Calculated properties

Ru$_5$Al in P$\bar{6}$m2, No. 187 / PBEsol / ρ$_{ph}$(300 K) in the ab plane 9.174 μΩ-cm / c-axis resistivity due to electron-phonon scattering at 300 K 34.76 μΩ-cm / total EPC strength λ 0.354 / mean free path l$_e$ of conduction electrons at 300 K 7.139 nm
Nb$_3$Mo$_2$Rh in P4/mmm, No. 123 / r2SCAN / ρ$_{ph}$(300 K) in the ab plane 20.87 μΩ-cm / c-axis resistivity due to electron-phonon scattering at 300 K 28.45 μΩ-cm / total EPC strength λ 0.459 / mean free path l$_e$ of conduction electrons at 300 K 8.691 nm
Mg$_2$ZrPt$_3$ in P4/mmm, No. 123, on the lattice of Mg2TaPt3 / PBEsol / ρ$_{ph}$(300 K) in the ab plane 8.464 μΩ-cm / c-axis resistivity due to electron-phonon scattering at 300 K 9.722 μΩ-cm / total EPC strength λ 0.310 / mean free path l$_e$ of conduction electrons at 300 K 18.74 nm
Ca$_2$MgZn$_3$ in R$\bar{3}$m, No. 166 / r2SCAN / ρ$_{ph}$(300 K) in the ab plane 20.39 μΩ-cm / c-axis resistivity due to electron-phonon scattering at 300 K 21.83 μΩ-cm / total EPC strength λ 0.547 / mean free path l$_e$ of conduction electrons at 300 K 6.010 nm
BaZnSn in P6$_3$/mmc, No. 194 / PBEsol (remark: doubtful) / ρ$_{ph}$(300 K) in the ab plane 50.96 μΩ-cm / c-axis resistivity due to electron-phonon scattering at 300 K 188.7 μΩ-cm / total EPC strength λ 0.173 / mean free path l$_e$ of conduction electrons at 300 K 10.46 nm
LaAuSi2 in R-3m / r2SCAN / ρ$_{ph}$(300 K) in the ab plane 42.49 μΩ-cm / c-axis resistivity due to electron-phonon scattering at 300 K 55.97 μΩ-cm / total EPC strength λ 0.247 / mean free path l$_e$ of conduction electrons at 300 K 13.06 nm
Nb$_4$B$_2$SnSb in P$\bar{6}$m2, No. 187, on the lattice of Nb4B2SnAs / r2SCAN / ρ$_{ph}$(300 K) in the ab plane 21.22 μΩ-cm / c-axis resistivity due to electron-phonon scattering at 300 K 16.94 μΩ-cm / total EPC strength λ 0.212 / mean free path l$_e$ of conduction electrons at 300 K 13.40 nm
Sr2RhAuN in P4/mmm / r2SCAN / ρ$_{ph}$(300 K) in the ab plane 22.30 μΩ-cm / c-axis resistivity due to electron-phonon scattering at 300 K 3.310 μΩ-cm / total EPC strength λ 0.166 / mean free path l$_e$ of conduction electrons at 300 K 19.11 nm
YTaGe in P4/nmm, No. 129, on the lattice of YZrGe / PBEsol / ρ$_{ph}$(300 K) in the ab plane 61.29 μΩ-cm / c-axis resistivity due to electron-phonon scattering at 300 K 126.7 μΩ-cm / total EPC strength λ 0.449 / mean free path l$_e$ of conduction electrons at 300 K 2.775 nm
ZrZnCu in P$\bar{6}$m2, No. 187, on the lattice of ZrAuCu / PBEsol / ρ$_{ph}$(300 K) in the ab plane 107.3 μΩ-cm / mean free path l$_e$ of conduction electrons at 300 K 2.662 nm
TaNiRhZn in I$\bar{4}$m2, No. 119 / r2SCAN (remark: doubtful) / ρ$_{ph}$(300 K) in the ab plane 22.43 μΩ-cm / c-axis resistivity due to electron-phonon scattering at 300 K 45.90 μΩ-cm / total EPC strength λ 0.057 / mean free path l$_e$ of conduction electrons at 300 K 45.52 nm
YTiHfIr$_2$ in I$\bar{4}$m2, No. 119 / r2SCAN / ρ$_{ph}$(300 K) in the ab plane 56.84 μΩ-cm / c-axis resistivity due to electron-phonon scattering at 300 K 53.18 μΩ-cm / total EPC strength λ 0.406 / mean free path l$_e$ of conduction electrons at 300 K 3.323 nm
Y$_4$Ru$_3$In in P4/mmm, No. 123, on the lattice of Sc4Ru3In / r2SCAN / ρ$_{ph}$(300 K) in the ab plane 12.08 μΩ-cm / c-axis resistivity due to electron-phonon scattering at 300 K 10.32 μΩ-cm / total EPC strength λ 0.259 / mean free path l$_e$ of conduction electrons at 300 K 11.91 nm
Sc3S2 in R-3m, +2.4% uniaxial strain along [0001] / r2SCAN / ρ$_{ph}$(300 K) in the ab plane 102.9 μΩ-cm / c-axis resistivity due to electron-phonon scattering at 300 K 66.67 μΩ-cm / total EPC strength λ 0.400 / mean free path l$_e$ of conduction electrons at 300 K 2.941 nm
ReO$_3$ in P4/mmm, No. 123 / r2SCAN / ρ$_{ph}$(300 K) in the ab plane 5.942 μΩ-cm / c-axis resistivity due to electron-phonon scattering at 300 K 5.955 μΩ-cm / total EPC strength λ 0.232 / mean free path l$_e$ of conduction electrons at 300 K 22.96 nm [observed: ReO3 (Pm-3m): resistivity = 6.95 μΩ cm (300 K), resistivity = 10 μΩ cm (300 K)]
ZnZr2Sn in I4/mmm, on the lattice of MgZr2Sn / r2SCAN / ρ$_{ph}$(300 K) in the ab plane 19.16 μΩ-cm / c-axis resistivity due to electron-phonon scattering at 300 K 56.78 μΩ-cm / total EPC strength λ 0.515 / mean free path l$_e$ of conduction electrons at 300 K 6.476 nm
V$_4$AuC$_2$S in P$\bar{6}$m2, No. 187 / r2SCAN / ρ$_{ph}$(300 K) in the ab plane 47.05 μΩ-cm / c-axis resistivity due to electron-phonon scattering at 300 K 89.73 μΩ-cm / total EPC strength λ 0.534 / mean free path l$_e$ of conduction electrons at 300 K 2.638 nm
NiCu$_2$Zn in P4/mmm, No. 123 / PBEsol / ρ$_{ph}$(300 K) in the ab plane 3.093 μΩ-cm / c-axis resistivity due to electron-phonon scattering at 300 K 7.149 μΩ-cm / total EPC strength λ 0.109 / mean free path l$_e$ of conduction electrons at 300 K 30.54 nm
CoPtSi4 in P4/mmm, at 3 GPa / PBEsol / ρ$_{ph}$(300 K) in the ab plane 12.30 μΩ-cm / c-axis resistivity due to electron-phonon scattering at 300 K 17.27 μΩ-cm / total EPC strength λ 0.329 / mean free path l$_e$ of conduction electrons at 300 K 12.99 nm
D019 WIr$_3$ / r2SCAN / ρ$_{ph}$(300 K) in the ab plane 19.65 μΩ-cm / c-axis resistivity due to electron-phonon scattering at 300 K 15.66 μΩ-cm / total EPC strength λ 0.404 / mean free path l$_e$ of conduction electrons at 300 K 6.689 nm
CdAg in P4/nmm, No. 129, on the lattice of AuAg / PBEsol / ρ$_{ph}$(300 K) in the ab plane 2.848 μΩ-cm / c-axis resistivity due to electron-phonon scattering at 300 K 3.045 μΩ-cm / total EPC strength λ 0.207 / mean free path l$_e$ of conduction electrons at 300 K 31.43 nm [observed: unstrained CdAg (Pm-3m): resistivity = 6.6 μΩ cm (298 K)]
ZrRuAu2 in P4/mmm / r2SCAN / ρ$_{ph}$(300 K) in the ab plane 17.63 μΩ-cm / c-axis resistivity due to electron-phonon scattering at 300 K 20.34 μΩ-cm / total EPC strength λ 0.142 / mean free path l$_e$ of conduction electrons at 300 K 39.32 nm
V$_2$AuCu in P4mm, No. 99 / r2SCAN (remark: doubtful) / ρ$_{ph}$(300 K) in the ab plane 69.96 μΩ-cm / c-axis resistivity due to electron-phonon scattering at 300 K 117.7 μΩ-cm / total EPC strength λ 1.466 / mean free path l$_e$ of conduction electrons at 300 K 1.311 nm
MgHf$_2$Zr in P4mm, No. 99 / r2SCAN / ρ$_{ph}$(300 K) in the ab plane 43.05 μΩ-cm / c-axis resistivity due to electron-phonon scattering at 300 K 75.08 μΩ-cm / total EPC strength λ 0.646 / mean free path l$_e$ of conduction electrons at 300 K 3.434 nm
Zr$_6$Si$_2$Al in P$\bar{6}$2m, No. 189 / r2SCAN / ρ$_{ph}$(300 K) in the ab plane 176.2 μΩ-cm / c-axis resistivity due to electron-phonon scattering at 300 K 55.07 μΩ-cm / total EPC strength λ 0.797 / mean free path l$_e$ of conduction electrons at 300 K 1.979 nm
Zr2AsP in R3m / r2SCAN (remark: doubtful) / ρ$_{ph}$(300 K) in the ab plane 35.37 μΩ-cm / c-axis resistivity due to electron-phonon scattering at 300 K 102.3 μΩ-cm / total EPC strength λ 0.090 / mean free path l$_e$ of conduction electrons at 300 K 16.12 nm
BaGa4Al3 in P4/mmm / r2SCAN / ρ$_{ph}$(300 K) in the ab plane 11.71 μΩ-cm / c-axis resistivity due to electron-phonon scattering at 300 K 74.05 μΩ-cm / total EPC strength λ 0.430 / mean free path l$_e$ of conduction electrons at 300 K 10.76 nm
VTa$_3$CN$_3$ in P3m1, No. 156 / r2SCAN / ρ$_{ph}$(300 K) in the ab plane 23.05 μΩ-cm / c-axis resistivity due to electron-phonon scattering at 300 K 223.5 μΩ-cm / total EPC strength λ 0.321 / mean free path l$_e$ of conduction electrons at 300 K 5.634 nm
ZnPd$_5$Al$_4$ in P4/mmm, No. 123, on the lattice of MgPd5Al4 / PBEsol / ρ$_{ph}$(300 K) in the ab plane 10.54 μΩ-cm / c-axis resistivity due to electron-phonon scattering at 300 K 10.98 μΩ-cm / total EPC strength λ 0.479 / mean free path l$_e$ of conduction electrons at 300 K 10.78 nm
ScPt$_2$Ga in I$\bar{4}$m2, No. 119 / r2SCAN / ρ$_{ph}$(300 K) in the ab plane 17.54 μΩ-cm / c-axis resistivity due to electron-phonon scattering at 300 K 25.93 μΩ-cm / total EPC strength λ 0.401 / mean free path l$_e$ of conduction electrons at 300 K 7.737 nm
LaCuGe in P$\bar{6}$m2, No. 187 / PBEsol / ρ$_{ph}$(300 K) in the ab plane 47.92 μΩ-cm / c-axis resistivity due to electron-phonon scattering at 300 K 84.94 μΩ-cm / total EPC strength λ 0.404 / mean free path l$_e$ of conduction electrons at 300 K 6.124 nm
Ti$_5$VAl$_2$C$_4$ in P$\bar{3}$m1, No. 164 / r2SCAN / ρ$_{ph}$(300 K) in the ab plane 16.76 μΩ-cm / c-axis resistivity due to electron-phonon scattering at 300 K 51.84 μΩ-cm / total EPC strength λ 0.198 / mean free path l$_e$ of conduction electrons at 300 K 10.66 nm